LDA (VWN) predicts that GeSc$_{4}$Te$_{7}$ [P-3m1, no. 164] has a calculated band gap of 0.34 eV.
HSE06@PBE gives Ge$_{2}$SiN$_{4}$ [Imma, no. 74] (-3% (001) biaxial strain, out-of-plane dimension fixed) a calculated band gap of 3.57 eV.
GGA-PBE predicts that PtOsMn$_{6}$N$_{2}$ [P4/mmm, no. 123] (remark: doubtful) has a calculated band gap of 0.00 eV.
HSE03 gives AlB$_{3}$N$_{4}$ [Imm2, no. 44] (under 1.5 GPa) a calculated band gap of 3.56 eV.
PBE+D3(BJ) predicts that tungsten disulphide (WS$_{2}$) [P6$_{3}$/mmc, no. 194] (+1.5% uniaxial deformation along [1-100]) has a calculated band gap of 0.88 eV. When unstrained WS2 (P63/mmc) is measured, the band gap is 1.4 eV (indirect, bulk).
HSE03 predicts that Ga$_{4}$PAs$_{3}$ [R3m, no. 160] has a calculated band gap of 1.13 eV. In experiments on Ga4PAs3 (alloy, F-43m), the band gap is 1.72 eV (film, photoluminescence).
HSE predicts that AlInSc$_{2}$N$_{4}$ [Pmmm, no. 47] has a calculated band gap of 2.01 eV.
GGA-PBEsol gives MoWO$_{6}$ [Amm2, no. 38] (+2% equibiaxial strain in (001)) a calculated band gap of 1.10 eV.
GGA-PBEsol predicts that TiPbO$_{2}$Se [P4/mmm, no. 123] has a calculated band gap of 0.00 eV.
PBE0@PBE predicts that W$_{4}$S$_{7}$Se [Pm, no. 6] (-1% uniaxial deformation along [010]) has a calculated band gap of 1.99 eV.
GLLB-SC predicts that sodium zinc orthosilicate (Na$_{2}$ZnSiO$_{4}$) [Pc, no. 7] (-2.4% equibiaxial strain in (001)) has a calculated band gap of 6.63 eV.
GGA-PBE predicts that K$_{2}$ClBr [R-3m, no. 166] (constrained to the Tl$_{2}$ClBr lattice) has a calculated band gap of 4.61 eV.